{"compound": "cubic vanadium iron silicide V₆FeSi", "space_group": "Pm3̄", "method": "r²SCAN", "atomic volume [Å³/atom]": 12.6}
{"compound": "monoclinic intermetallic Mg₂PtGa₂", "space_group": "C2/m", "method": "r²SCAN", "atomic volume [Å³/atom]": 18.3}
{"compound": "orthorhombic intermetallic LaIr₂Ga₅", "space_group": "Immm", "method": "r²SCAN", "atomic volume [Å³/atom]": 18.5}
{"compound": "trigonal thallium manganese molybdenum oxide TlMnMoO₆", "space_group": "P312", "method": "r2SCAN+U", "atomic volume [Å³/atom]": 12.4}
{"compound": "tetragonal barium gold aluminum silicide Ba₂Au₃Al₄Si", "space_group": "P4̄m2", "method": "r²SCAN", "atomic volume [Å³/atom]": 22.4}
{"compound": "tetragonal thallium plutonium fluoride Tl₂PuF₆", "space_group": "P4₂/mnm", "method": "r²SCAN", "atomic volume [Å³/atom]": 22.7}
{"compound": "CeCu2Se3", "space_group": "P21/m", "method": "r2SCAN+rVV10", "atomic volume [Å³/atom]": 22.3}
{"compound": "hexagonal Rb₂Si₄O₉", "space_group": "P6₃/m", "method": "r²SCAN", "atomic volume [Å³/atom]": 12.5}
{"compound": "monoclinic cesium mercury bromide CsHg₂Br₅", "space_group": "P2₁/m", "method": "r2SCAN+rVV10", "atomic volume [Å³/atom]": 33.7, "experiment": "volume = 35.19 Å³/atom (diffraction)"}
{"compound": "trigonal cesium lithium plutonium chloride Cs₃Li₂PuCl₉", "space_group": "P3̄m1", "method": "r2SCAN+U", "atomic volume [Å³/atom]": 29.9}
{"compound": "rhombohedral potassium scandium ruthenium oxide K₄Sc₃RuO₈", "space_group": "R3̄m", "method": "r²SCAN", "atomic volume [Å³/atom]": 13.4}
{"compound": "tetragonal lanthanum rhodium gallium germanide La₂Rh₃GaGe₄", "space_group": "P4̄m2", "method": "r²SCAN", "atomic volume [Å³/atom]": 19.0}
{"compound": "rhombohedral rubidium potassium mercury arsenide Rb₂K₂HgAs₂", "space_group": "R3̄m", "method": "r2SCAN+rVV10", "atomic volume [Å³/atom]": 39.5}
{"compound": "orthorhombic potassium strontium vanadium oxide KSrVO₄", "space_group": "Pnma", "method": "r²SCAN", "atomic volume [Å³/atom]": 15.4, "experiment": "volume = 15.30 Å³/atom (diffraction)"}
{"compound": "orthorhombic ordered AgTe₀.₅Se₀.₅S", "space_group": "Cmc2₁", "method": "r2SCAN+rVV10", "atomic volume [Å³/atom]": 25.9}
{"compound": "orthorhombic lanthanum manganese nickel silicide La₂MnNiSi₄", "space_group": "Amm2", "method": "r²SCAN", "atomic volume [Å³/atom]": 18.8}
{"compound": "orthorhombic BaTeSe₃", "space_group": "Pnma", "method": "r2SCAN+rVV10", "atomic volume [Å³/atom]": 31.2}
{"compound": "orthorhombic intermetallic Ru₅PtAl₆", "space_group": "Immm", "method": "r²SCAN", "atomic volume [Å³/atom]": 13.3}
{"compound": "cubic magnesium cobalt rhodium silicide MgCoRhSi", "space_group": "F4̄3m", "method": "r²SCAN", "atomic volume [Å³/atom]": 12.4}
{"compound": "trigonal sodium gadolinium mercury fluoride NaGdHgF₆", "space_group": "P3", "method": "r²SCAN", "atomic volume [Å³/atom]": 12.7}
{"compound": "cubic intermetallic Au₂ZrAl", "space_group": "Fm3̄m", "method": "r²SCAN", "atomic volume [Å³/atom]": 18.1}
{"compound": "NbW4Mo5", "space_group": "P4/mmm", "method": "r²SCAN", "atomic volume [Å³/atom]": 15.9}
{"compound": "trigonal magnesium cobalt tin fluoride MgCoSnF₆", "space_group": "P312", "method": "r2SCAN+U", "atomic volume [Å³/atom]": 13.9}
{"compound": "monoclinic cesium thallium mercury selenide CsTlHgSe₂", "space_group": "P2/c", "method": "r2SCAN+rVV10", "atomic volume [Å³/atom]": 33.8}